hafnium disulfide (HfS₂), nanosheet by HSE06 hybrid DFT → computed energy gap 2.01 eV
trigonal Bi1 Ge2 In1 S5 [P3m1] by HSE06@PBE → computed energy gap 1.15 eV
orthorhombic Cd3 Hg1 S1 Te3 [Imm2] by revPBE+D3 → hole conductivity effective mass (directional harmonic mean) 0.220 m0
monoclinic Ge2 Si2 Ti3 V1 [Pm], fixed HfTi₃Si₂Ge₂ cell by DFT (PBE) → near-Fermi-level density of states (DOS, window half-width ≈ 0.2 eV) 0.595 states/eV per atom
LiBO2 [P21/c], -2.25% uniaxial strain along [001], other dimensions held by revTPSS → computed energy gap 5.91 eV; vs experimental value: unstrained LiBO2 (P21/c): optical gap = 7.56 eV (vacuum-UV transmission cutoff)
CuPt-ordered Ga₂PAs [R3m], uniaxial strain ε = +2% along [112̄0] by PET-OMAD-S (machine-learned potential) → volume per atom 21.6 Å³ per atom
orthorhombic Ge1 O4 Si1 [Cmmm] by GW (G₀W₀@PBE) → computed energy gap 5.05 eV
hexagonal niobium phosphide (NbP) [P6₃/mmc], B4-type starting model by PET-MAD-S 1.6 (machine-learned potential) → volume per atom 19.5 Å³ per atom
trigonal Ga1 In5 N6 [P31m] by GFN1-xTB (tight binding) → volume per atom 16.5 Å³ per atom
cubic Co1 Mo2 [Fm3̄m] by revPBE (remark: not the ground state; doubtful) → magnetic moment 0.27 Bohr magnetons per atom
rhombohedral C4 Ge1 Sn5 [R3m] by MS2 (remark: doubtful: it includes the strain energy of another functional's geometry) → heat of formation 0.75 eV per atom
Cd2Zn8S8TeSe [Pm], +0.75% uniaxial strain along [100] by PET-OMat-S (machine-learned potential) → strain energy Es 0.286 meV per atom, applied uniaxial stress (σ > 0 for tension) 0.538 GPa